Simulation summary

Within DFT (PBEsol), the (110) GaRhSb surface (space group No. 216) (film thickness 6.5 Å) is found to have a DOS within ~0.2 eV of EF of 0.696 states/eV per atom.

Within DFT (PBEsol), a (010) film of V4Ni2P3 (about 10 Å thick ({10-10} on the underlying hexagonal axes), with Ta for the outermost V) is found to have a DOS within ~0.2 eV of EF of 0.791 states/eV per atom.

Within DFT (LDA), Pd2Ti4SiGe3 (space group No. 38) is found to have a DOS within ~0.4 eV of EF of 0.658 states/eV per atom and a formation energy referenced to the P4/mbm phases of Ti2PdSi2 and Ti2PdGe2 of 2.269 meV atom⁻¹.

Within optB88-vdW, the point defect Pb_{Sn} (3-fold site) in Sn3O4 (space group No. 14) (substituted fraction x = 1/12) (remark: doubtful: it includes the strain energy of another functional's geometry) is found to have a ΔE_sub of 0.42 eV.

Within rev-vdW-DF2, the (110) Rh2NbCa surface (space group No. 123) (film thickness 6.7 Å) is found to have a theoretical Eg of 0.00 eV.

The point defect Sb_{Mo} (site 3 of 3) in Cr2Mo3W3N8 (space group No. 156) (x_Sb = 16.7%) was studied in DFT (PBEsol) (remark: doubtful: a label or description may not fit the structure that was computed), where its average bond length at the dopant site (6 nearest neighbors) equals 2.706 Å.

Within MS-PBEl, the (001) UB12 surface (space group No. 225) (film thickness 11.1 Å) is found to have a work function of 4.90 eV. When UB12 (Fm-3m) is measured, the work function is 2.89 eV (extrapolated to 0 K from linear high-temperature dependence).

Within hybrid DFT (HSE06), the (110) GaCu2Ti surface (space group No. 225) (film thickness 8.4 Å) is found to have a work function of 4.67 eV.

the (110) Sn5AuP4 surface (space group No. 139) (film thickness 11.1 Å) was studied in DFT (PBEsol), where its DOS within ~0.2 eV of EF equals 0.420 states/eV per atom.

The point defect Te_{Se} (site 2 of 4) in ZrHf4S6Se4 (space group No. 156) (substituted fraction x = 1/12) was studied in r2SCAN+D3(BJ), where its theoretical largest eigenvalue gap in the neighborhood of the Fermi level equals 0.504 eV and its theoretical E_LUMO − E_HOMO equals 0.504 eV.

The point defect Ca_{In} (site 2 of 2) in InSb-IV (space group No. 63) (x_Ca = 16.7%) was studied in MN15-L, where its DOS within ~0.4 eV of EF equals 0.346 states/eV per atom.

Fe7Mn (space group No. 139) was studied in MACE-MPA-0 (machine-learned potential) (remark: without LO-TO splitting), where its highest phonon wavenumber at q = 0 (without LO–TO splitting) equals 234 cm-1.

MoTiC (space group No. 109) was studied in DFT (r2SCAN), where its formation energy from the elements equals -0.47 eV atom⁻¹.

The point defect V_{Mn}^{0} (10-fold site) in Mn12La (space group No. 139) (26-atom supercell) was studied in DFT (r2SCAN) (remark: doubtful), where its DOS within ~0.4 eV of EF equals 0.872 states/eV per atom, its near-EF spin polarization equals -7.97 %, its net spin magnetic moment per cell equals 7.938 μB and its largest atomic spin magnetic moment equals 2.910 μB.

Within hybrid DFT (HSE06), the (010) surface of W5Ag (space group Cmmm) (13.9 Å film) is found to have a theoretical Eg of 0.00 eV.

Within SCAN+rVV10, RhTiAs (space group No. 216) is found to have an orientationally averaged effective hole mass (harmonic average) of 0.530 m_e.

Al2B2PSb2As (space group No. 8) was studied in vdW-DF2 (remark: doubtful: it includes the strain energy of another functional's geometry), where its formation energy referenced to the Cm phases of Al2B2PAs3 and Al2B2PSb3 equals 87.44 meV atom⁻¹.

Within DFT (r2SCAN), the (100) Ga3Co4Ta surface (space group No. 139) (film thickness 4.1 Å) is found to have a DOS within ~0.2 eV of EF of 0.565 states/eV per atom, a near-EF spin polarization of -62.98 % and a largest atomic spin magnetic moment of 1.411 μB.

Within WC, the point defect Vac_{Cl}^{0} in TlGeVCl6 (space group No. 149) (27-atom supercell) (remark: doubtful) is found to have a theoretical largest eigenvalue gap in the neighborhood of the Fermi level of 1.105 eV.

A neutral As vacancy (next to 2 Al and 2 Ga) in GaAl5P4As2 (space group Cm) (36-atom cell) was studied in MS2 (remark: doubtful), where its net spin magnetic moment per cell equals 0.481 μB and its largest atomic spin magnetic moment equals 0.038 μB.

N substituting for O in RuO2 (space group P42/mnm) (6.25% N) was studied in DFT (r2SCAN), where its DOS within ~0.4 eV of EF equals 0.594 states/eV per atom.

Within DFT (r2SCAN), the (10-10) Al2Pt3 surface (space group No. 194) (film thickness 9.3 Å) is found to have a work function of 4.58 eV.

the (10-10) Al3RhRu2 surface (space group No. 164) (film thickness 18.2 Å) was studied in PET-OMat-S (machine-learned potential), where its surface energy σ equals 2.50 J/m².

triclinic CuWO4 (space group P-1) was studied in AM05 (remark: not the ground state), where its DOS within ~0.4 eV of EF equals 0.428 states/eV per atom, its near-EF spin polarization equals -2.58 % and its largest atomic spin magnetic moment equals 0.066 μB. Measurements on it find an ordered moment of 0.67 μB (triclinic cuproscheelite, for Cu).

the (10-10) Al6PdLa2 surface (space group No. 164) (film thickness 15.7 Å) was studied in DFT (r2SCAN), where its surface energy σ equals 0.95 J/m².

The point defect Cl_{O} (site 1 of 6) in Hg2CdSeO6 (space group No. 2) (substituted fraction x = 1/24) was studied in HSE12s, where its theoretical largest eigenvalue gap in the neighborhood of the Fermi level equals 1.792 eV, its theoretical E_LUMO − E_HOMO equals 1.792 eV, its net spin magnetic moment per cell equals 1 μB and its largest atomic spin magnetic moment equals 0.212 μB.

Within DFT (r2SCAN), ordered EuSe1.5S0.5 (space group No. 44) (remark: doubtful: it includes the strain energy of another functional's geometry) is found to have a formation energy from the elements of -1.53 eV atom⁻¹.

Within optPBE-vdW, the (11-20) surface of Nb2GaC MAX phase (space group P63/mmc) (4.7 Å film) is found to have a theoretical Eg of 0.00 eV.

NiRhYB2C (space group No. 119) was studied in TM, where its theoretical Eg equals 0.00 eV.

The point defect V_{Ge}^{0} (site 3 of 6) in ordered Ge0.75Si0.25 (space group No. 160) (72-atom supercell) was studied in DFT (r2SCAN), where its theoretical largest eigenvalue gap in the neighborhood of the Fermi level equals 0.361 eV and its theoretical E_LUMO − E_HOMO equals 0.000 eV.

Within r2SCAN+rVV10, the point defect Mn_{Sb} (site 1 of 3) in SbTe (space group No. 164) (substituted fraction x = 1/18) (remark: doubtful: the moment doesn't fit the electron count, so bands are partly filled on this k-mesh) is found to have a net spin magnetic moment per cell of 4.275 μB and a largest atomic spin magnetic moment of 4.470 μB.

Within r2SCAN+D4, LiKO (space group No. 64) is found to have a mean atomic volume of 14.4 Å^3/atom.